DFT results

## Mg2Cu3Si (P63/mmc)
r2SCAN, from the Fermi surface results
mean plasma frequency: 5.32 eV

## Ta2Se (C2/m)
r²SCAN results
formation energy: -0.5 eV/atom

## Ge₂AsTe₆ (C2/c), (10-1) surface
r2SCAN+rVV10 results
work function: 5.0 eV

## La-Au-In compound LaAu₄In (F-43m)
r²SCAN results
volume: 21 Å³/atom

## SrI₂ (strontium iodide) (Pbca)
HSE06+D3 results
highest vibration at Γ, without the longitudinal shift, in HSE06: 151 cm⁻¹
scattering efficiency of the strongest Raman line above 50 cm⁻¹ in HSE06: 21.1 10⁻⁹ per cm and steradian
share of the strongest Raman line in the spectrum's area, in HSE06: 21 %
scattering efficiency of all the Raman lines above 50 cm⁻¹, longitudinal ones aside, in HSE06: 98.2 10⁻⁹ per cm and steradian
frequency of the strongest Raman line in HSE06: 50 cm⁻¹

## L10 iron palladium, (201) surface
r²SCAN results
work function: 4.3 eV

## BaSn₃S₄ (barium tin sulfide) (Pm)
PBEsol, with the gap widened to HSE06's results
electronic permittivity with the gap widened to HSE06's: 9.5
static permittivity with the gap widened to HSE06's: 25.6

## spinel zinc gallate, temperature: 300, grain: 10
HSE results
lattice thermal conductivity in its best direction at 300 K by the Boltzmann equation in HSE06: 23.42 W/(m K)
mean lattice thermal conductivity with one isotope of each element at 300 K by the Boltzmann equation in HSE06: 23.78 W/(m K)
share of the heat-carrying phonons' scattering that is by four-phonon collisions at 300 K by the Boltzmann equation in HSE06: 3.8 %
free path beyond which half of the heat is carried at 300 K by the Boltzmann equation in HSE06: 182.2 nm
lattice thermal conductivity along a at 300 K by the Boltzmann equation in HSE06: 23.42 W/(m K)
lattice thermal conductivity along b at 300 K by the Boltzmann equation in HSE06: 23.42 W/(m K)
experimental value: thermal conductivity = 22.1 W/(m K) (single crystal, 295 K, laser flash diffusivity)

## Al₂Se₂S (Cc)
r²SCAN results
net magnetic moment: 0.0 μB/atom

## Li2MgTiO4 (I-4m2)
r2SCAN+rVV10 results
calculated band gap: 2.3 eV

## YZr2N3 (I4/mmm)
r²SCAN results
spread of the superconducting gap over the Fermi surface in r2SCAN, with any correction for spin-orbit coupling: 38 %
London penetration depth without defects in r2SCAN, with any correction for spin-orbit coupling: 41 nm
coherence length without defects in r2SCAN, with any correction for spin-orbit coupling: 85 nm
product of λ and the phonons' mean square energy in r2SCAN, with any correction for spin-orbit coupling: 961 meV²
logarithmic mean energy of the phonons that couple in r2SCAN, with any correction for spin-orbit coupling: 29.0 meV
depairing current density without defects: 71 MA/cm²

## Sc₂Nb₃Si₃ (scandium niobium silicide) (Cmcm), spin-orbit: if heavy
r²SCAN results
resistivity at 300 K of a square wire 8 nm wide in r2SCAN, with any correction for spin-orbit coupling: 71.0 μΩ cm

## α-Bi2O3 (P21/c)
HSEsol results
calculated least direct gap: 3.55 eV
calculated band gap with spin-orbit coupling: 3.07 eV
density: 9.56 g/cm³
energy above competing phases: -47 meV/atom
experimental value: band gap = 2.85 eV (α, monoclinic), density = 9 g/cm³ (bismite); Bi2O3 (β, tetragonal, P-421c): band gap = 2.58 eV

## Sc-Mg-In compound ScMgIn (P6₃/mmc)
r²SCAN results
volume: 22 Å³/atom

## HfV₂O₆ (hafnium vanadium oxide) (P4₂/mnm)
HSE results
calculated least direct gap: 2.43 eV
calculated band gap with spin-orbit coupling: 2.29 eV
density: 6.55 g/cm³

## ordered ZnSn₀.₅Si₀.₅N₂ (Pmn2₁)
r²SCAN results
volume: 12 Å³/atom

## Mn-Co-Ga compound MnCoGa (P-3m1), double counting: fixed, bands: r2scan, kelvin: 600
r2SCAN+DMFT at 600 K with a fixed double counting results
resistivity's change with a tenth of the assumed scattering rate: 4 %
paramagnet's power factor at 600 K by DMFT: 0.4 μW/(cm K²)
paramagnet's electronic thermal conductivity at 600 K by DMFT: 7.9 W/(m K)

## Ba2YAlTe5 (Cmc21), (131) surface
r²SCAN results
surface energy: 0.5 J/m2

## Dy2O3 (Ia-3)
the Bethe-Salpeter equation (on r2SCAN's bands) results
binding energy of the lowest singlet exciton by the Bethe-Salpeter equation: 0.427 eV
height of the lowest singlet exciton above the lowest triplet: 43.8 meV
best-polarised oscillator strength of the first bright exciton: 1.0 per nm³
total oscillator strength of the first bright exciton: 0.96 per nm³
separation of the lowest singlet from the first that isn't dark: 0.000 meV
height of the first bright exciton above the lowest singlet: 0.000 meV

## chalcopyrite magnesium silicon arsenide (I-42d), temperature: 300
HSE results
lattice thermal conductivity along c at 300 K by the Boltzmann equation in HSE06: 19.90 W/(m K)

## Tb₂OCl₃ (C2/m)
Meep, on r2SCAN+rVV10 with the gap of HSE06 results
wire-grid extinction ratio at 193 nm: 5.3 dB
wire-grid transmittance at 193 nm: 68 %

## MgZrO3 (R3c), (01-12) surface
r²SCAN results
remark: may be polar
surface energy: 1.9 J/m2

## post-perovskite CaPtO₃
the Bethe-Salpeter equation for an X-ray absorption spectrum (on r2SCAN's bands) results
remark: at one of O's 2 sites
cross-section at the first peak of the O K edge by the Bethe-Salpeter equation: 3.26 Mb

## CdSc₂Se₄ (cadmium scandium selenide) (Fd-3m)
DD-r2SCANH with spin-orbit coupling results
excess of the least direct gap over the band gap by DD-r2SCANH: 0.00 eV

## Zr4AuIn3 (P4/mmm), (104) surface
r2SCAN+rVV10 results
work function: 4.2 eV

## NiPdTeO₆ (P4₂nm)
r2SCAN+U results
largest atomic moment: 1.65 μB
magnetisation: 0.00 T
lead of parallel spins over the best other order: -14 meV per magnetic atom

## AgPtO₂ (silver platinum oxide) (P2/m), (101) surface
r²SCAN results
work function: 5.1 eV

## La-Y-Au compound LaYAu₂ (Amm2)
r²SCAN results
net magnetic moment: 0.0 μB/atom

## Co₂Si₃ (cobalt silicide) (Pcca)
r²SCAN results
net magnetic moment: 0.0 μB/atom

## Al₂CS (I-42d)
r2SCAN-L results
mean shielding of ¹³C: 117.6 ppm
spread of ¹³C's shielding between its sites: 0 ppm

## Ba₃SbBO₃ (P6₃/mmc)
strained cells' levels (r2SCAN, without spin-orbit coupling) results
holes' deformation potential: 2.0 eV

## RbCuHfSe₃ (rubidium copper hafnium selenide) (P2₁/m)
r²SCAN results
lattice thermal conductivity in its best direction at 300 K by the Boltzmann equation in r2SCAN: 2.29 W/(m K)